[non-SCC DFTB (tight binding)] SiO2 [Fd-3m], at 1.5 GPa: volume = 16.1 Å³ per atom [observed: SiO2 (Fd-3m) at ambient pressure: volume = 15.04 Å³/atom (diffraction)]
[revPBE+D3(BJ)] trigonal MgHg2SnO5 (magnesium mercury tin oxide) [P3m1, no. 156] (remark: doubtful: it includes the strain energy of another functional's geometry): energy of formation = -0.87 eV per atom
[GGA-PBEsol] Ti4AlN3 MAX phase, ε_[0001] = -1.5%, uniaxial: computed band gap = 0.00 eV [observed: unstrained Ti4AlN3 (P63/mmc): band gap = 0 eV (a metal, no gap)]
[GGA-PBE] tetragonal SrCo2ZrO6 (strontium cobalt zirconium oxide) [P4/mmm, no. 123], pressure: 3 GPa (remark: doubtful): density of states within about 0.2 eV of the Fermi level = 0.346 states/eV per atom
[rigid-ion Morse (force field)] rhombohedral Al2O3 (aluminum oxide) [R3m, no. 160]: energy relative to the C2/m structure = 88.31 meV/atom
[MACE-MPA-0 (machine-learned potential)] trigonal HfSi3C2Ge2 [P3m1, no. 156], pressure: 16 GPa: volume = 13.6 Å³ per atom
[GGA-PBE] zinc-blende AlP [F-43m]: mean electronic relative permittivity = 8.140, long-wavelength refractive index (mean over directions) = 2.853, birefringence (extraordinary less ordinary index) = 0.000 [observed: electronic permittivity = 7.54, refractive index = 3 (zincblende, 300 K)]
[MACE-MPA-0 (machine-learned potential)] trigonal CrWSb2 (chromium tungsten antimonide) [P-3m1, no. 164] (remark: doubtful: it relaxed to a cell whose proportions differ from the given one's by over 8%): shear modulus (Hill average) = 39.80 GPa, Young's modulus (Hill average) = 102.8 GPa, elastic constant C11 = 105.2 GPa, elastic constant C12 = 55.84 GPa, elastic constant C13 = 105.4 GPa, elastic constant C33 = 166.9 GPa